Calculated properties

compound & symmetry & system & functional & remark & result & expt. \\
\hline
HfPdGe & F-43m & - & AM05 & - & electron effective mass 0.64 m_e & - \\
RbGeAs & P3m1 & - & r²SCAN+D3(BJ) & - & calculated band gap 0.4 eV & - \\
tetragonal Al5 As1 P4 & I-4m2 & - & DFT-PBEsol & - & transverse speed of sound in a polycrystal 4.098 km/s; elastic Debye temperature 492.9 K & - \\
orthorhombic Cd2 Hg3 S3 Se2 & Imm2 & - & DFT-r2SCAN & - & lattice constant a 4.257 Å; lattice constant b 4.260 Å; lattice constant c 29.91 Å; density 6.615 g/cm³; mean distance to the nearest neighbour 2.581 Å & - \\
Ca2SnTe2Se & C2/m & - & DFT-HSE06 & - & formation energy -1.4 eV/atom & - \\
Fe4HfSi3 & P4/mmm & -2% biaxial strain in the (001) plane & DFT-HSE06 & - & energy relative to the unstrained cell 16.02 meV/atom; mean in-plane stress, positive in tension -11.74 GPa & - \\
monoclinic Pb2 S1 Se1 & C2/m & -2% (001) biaxial strain & DFT-HSE06 & - & calculated band gap 0.4 eV & unstrained PbS0.5Se0.5 (alloy, Fm-3m): band gap 0.33 eV (300 K) \\
orthorhombic Hg1 Te4 Zn3 & Amm2 & - & DFT (LDA) & - & volume 29 Å³/atom & - \\
gallium antimonide-I & - & at 3 gigapascals & r²SCAN+D3(BJ) & - & calculated smallest direct gap 0.882 eV & GaSb (zinc blende, F-43m) at ambient pressure: band gap 0.81 eV (0 K, low-temperature photoluminescence) \\
NaLiBe2Sb2 & P-3m1 & - & AM05 & - & calculated band gap 0.8 eV & - \\
tetragonal Au2 Ca1 Ga1 Mg1 & I-4m2 & - & DFT-PBEsol & - & lowest optical phonon at the zone centre (negative if imaginary) 60.88 cm⁻¹; resistivity from phonons at 300 K (in the basal plane) 14.90 μΩ cm; resistivity from phonons at 300 K (along c) 16.32 μΩ cm; electron-phonon coupling constant λ 0.447; electrons' mean free path at 300 K 7.808 nm & - \\
KPF6 & R-3 & - & DFT-HSE06 & - & calculated band gap 10.1 eV & - \\
rhombohedral Bi1 Br6 K1 Na2 & R3 & - & DFT-HSE06 & - & calculated smallest direct gap 4.603 eV & - \\
monoclinic Lu1 O8 Ta2 Y1 & P2 & - & DFT-HSE06 & - & calculated smallest direct gap 6.198 eV; hole mass (harmonic mean over directions) 2.184 m_e; shear modulus (Hill average) 68.26 GPa; Young's modulus (Hill average) 172.8 GPa; Poisson's ratio (Hill average) 0.266; longitudinal speed of sound in a polycrystal 4.993 km/s & - \\
GeS2 & I-42d & +1.2% biaxial strain in the (110) plane & rev-vdW-DF2 & doubtful: it relaxed to a cell whose proportions differ from the given one's by over 8% & volume 24 Å³/atom & unstrained GeS2 (I-42d): volume 22.88 Å³/atom (diffraction) \\
monoclinic As1 Ba4 Br1 Cl1 Rh1 & P2/m & - & PBEsol0 & - & calculated smallest direct gap 2.064 eV & - \\